Measurements on unstrained SnS (alpha-SnS, orthorhombic Pnma) find a smallest direct gap of 1.3 eV (single crystal, 300 K, spectroscopic ellipsometry). HSE06@PBE gives orthorhombic SnS (Pnma) (uniaxially strained by +2% along [001], zero transverse strain) a calculated minimum vertical band gap of 1.222 eV.

Measurements on Si3N4 (γ, spinel, Fd-3m) find a band gap of 5.05 eV. MS2 predicts that β-Si3N4 (P63/m) has a calculated minimum vertical band gap of 4.924 eV.

PBE gives SnGeO4 (P21/c) (+3% biaxial strain in the (001) plane) a calculated minimum vertical band gap of 0.556 eV.

PBE gives monoclinic Ti2SiO6 (C2) (uniaxial [001] strain of -1%) a calculated minimum vertical band gap of 3.590 eV.

GLLB-SC predicts that Zn2SSe (P-4m2) has a calculated minimum vertical band gap of 2.817 eV.

HSE06@PBE predicts that GeSi2N4 (Pm) (+1.5% uniaxial strain along [010]) has a calculated minimum vertical band gap of 5.005 eV.

PBE predicts that trigonal ordered Mg0.125Zn0.875O (P3m1) has a calculated minimum vertical band gap of 0.884 eV.

GW (G0W0 from PBE) gives cubic ordered AlSb0.75P0.25 (P-43m) (uniaxial [111] strain of +2%) a calculated minimum vertical band gap of 1.381 eV.

TASK gives rhombohedral ordered LiCl0.5I0.5 (R-3m) a calculated minimum vertical band gap of 5.863 eV.

PBEsol gives trigonal ordered CdSe0.75Te0.25 (P3m1) (uniaxial [0001] strain of -1.5%) (remark: doubtful: the gap is so narrow that the bands may be crossed or inverted) a calculated minimum vertical band gap of 0.117 eV.

PBEsol gives trigonal BaPb2P2 (P-3m1) (remark: doubtful: the gap is so narrow that the bands may be crossed or inverted) a calculated minimum vertical band gap of 0.076 eV.

Experimentally, unstrained AgGaS2 (I-42d) has a band gap of 2.62 eV (298 K). WC predicts that AgGaS2 (I-42d) (on the lattice of AgGaSe2) has a calculated minimum vertical band gap of 0.459 eV.

PBE+D3(BJ) predicts that monoclinic GaTaS2Se2 (Pm) (remark: doubtful: the gap is so narrow that the bands may be crossed or inverted) has a calculated minimum vertical band gap of 0.095 eV.

LDA predicts that Ga4SeS3 (P3m1) (-2.4% biaxial strain in the (0001) plane) has a calculated minimum vertical band gap of 1.952 eV.

r²SCAN predicts that SrCaTi2O6 (P4/mmm) (at 5 GPa) has a calculated minimum vertical band gap of 2.583 eV.

HSE06@PBE gives rhombohedral BaSnF4 (R-3m) (using the SrSnF4 cell parameters) a calculated minimum vertical band gap of 4.811 eV.

When unstrained Mo0.5W0.5S2 (alloy, P63/mmc) is measured, the smallest direct gap is 1.86 eV (300 K, A exciton transition energy, exciton binding not added). LDA gives WMoS4 (Pm) (+0.75% biaxial strain in the (001) plane) a calculated minimum vertical band gap of 1.589 eV.

PBE0 gives trigonal Cu2GaAlO4 (P-3m1) (uniaxial [11-20] strain of -0.5%) a calculated minimum vertical band gap of 4.620 eV.

In experiments on ZnSe (F-43m), the band gap is 2.7 eV (bulk). HSE06 gives ZnSe a calculated minimum vertical band gap of 2.444 eV.

Experiment gives unstrained Te (P3121) a band gap of 0.33 eV. GW (G0W0 from PBE) predicts that trigonal Te (P3121) (biaxially strained by +1.5% in the (10-10) plane) has a calculated minimum vertical band gap of 0.382 eV.

HSE06@PBE gives orthorhombic Zn2SnO4 (Pbam) (biaxially strained by +0.5% in the (001) plane) a calculated minimum vertical band gap of 3.029 eV.

In the lab, unstrained SiC (cubic, F-43m) shows a smallest direct gap of 6.0 eV (300 K). GW (G0W0 from PBE) gives 3C-SiC (F-43m) (biaxially strained by +4.5% in the (001) plane) a calculated minimum vertical band gap of 5.378 eV.

In experiments on GaAlO3 (alloy, R-3c), the band gap is 6.45 eV (film, XPS energy-loss onset). HSE06@PBE gives monoclinic GaAlO3 (Cm) a calculated minimum vertical band gap of 4.820 eV.

PBE0@PBE gives RbAgO (I4/mmm) (-0.5% biaxial strain in the (100) plane) a calculated minimum vertical band gap of 3.708 eV.